DFT results

Q: What does HSE06 hybrid DFT give for hexagonal Cu3ZnInSnO6 (P6_322)?
A: The volume per atom is 12.9 Å^3/atom.

Q: What does r2SCAN+rVV10 give for Li3Cu2Al3Se6I2 (I-43m)?
A: The volume per atom is 23.5 Å^3/atom.

In experiments on InP3 (R-3m), the volume is 19.79 Å³/atom (diffraction).
Q: What does r2SCAN+rVV10 give for rhombohedral indium triphosphide (InP3) (R-3m)?
A: The volume per atom is 20.0 Å^3/atom.

Task: estimate the r2SCAN meta-GGA result for RuOs (P-6m2).
Answer: volume per atom 13.8 Å^3/atom

Task: estimate the HSE06+D3 result for monoclinic SrSnS2 (P2_1/m).
Answer: volume per atom 25.3 Å^3/atom

Q: What does r2SCAN meta-GGA give for tetragonal MgIr2Al (P4/mmm)?
A: The volume per atom is 14.0 Å^3/atom.

Task: estimate the r2SCAN+rVV10 result for trigonal AlSiCN (P3m1).
Answer: volume per atom 10.3 Å^3/atom

Task: estimate the HSE06 hybrid DFT result for rhombohedral Ca2Mo3O8 (R-3m).
Answer: volume per atom 12.3 Å^3/atom

Task: estimate the r2SCAN meta-GGA result for tetragonal Y2ZrSi2 (P4/mbm).
Answer: volume per atom 22.4 Å^3/atom

Task: estimate the r2SCAN meta-GGA result for MnZnSb (P21/m).
Answer: volume per atom 18.9 Å^3/atom

Task: estimate the r2SCAN meta-GGA result for orthorhombic Ca24Mg7PtO32 (Fmmm).
Answer: volume per atom 12.8 Å^3/atom

Q: What does r2SCAN meta-GGA give for tetragonal Ru2AlGe2 (I4/mmm)?
A: The volume per atom is 14.1 Å^3/atom.

Task: estimate the r2SCAN meta-GGA result for TlNdSe2 (R-3m).
Answer: volume per atom 31.1 Å^3/atom

Task: estimate the r2SCAN meta-GGA result for rhombohedral TlSi2O4 (R-3m).
Answer: volume per atom 19.6 Å^3/atom

Task: estimate the r2SCAN meta-GGA result for KTaSi2O7 (P4/mbm).
Answer: volume per atom 13.9 Å^3/atom

Task: estimate the r2SCAN+rVV10 result for rhombohedral La2Ga2Te (R-3m).
Answer: volume per atom 27.7 Å^3/atom

Q: What does r2SCAN+U give for Li2Ni2Mo3O12 (C2/c)?
A: The volume per atom is 13.3 Å^3/atom.

Task: estimate the r2SCAN meta-GGA result for K2F (P63/mmc).
Answer: volume per atom 32.1 Å^3/atom

Q: What does r2SCAN+rVV10 give for B5Se2S3 (R-3m)?
A: The volume per atom is 14.7 Å^3/atom.

Task: estimate the r2SCAN+rVV10 result for rhombohedral BaSc10In8Hf2Se24 (R-3m) (no spin).
Answer: volume per atom 26.4 Å^3/atom

Q: What does r2SCAN meta-GGA give for cubic Hf10Nb6C15 (Im-3m)?
A: The volume per atom is 12.3 Å^3/atom.

Task: estimate the r2SCAN meta-GGA result for triclinic Li3Cu(SO4)2·2H2O (P1).
Answer: volume per atom 10.4 Å^3/atom

Task: estimate the r2SCAN meta-GGA result for orthorhombic Mg2Ti3Pt23 (Pmmm).
Answer: volume per atom 15.1 Å^3/atom

Task: estimate the r2SCAN meta-GGA result for Sc3B2C3 (Cmmm).
Answer: volume per atom 11.4 Å^3/atom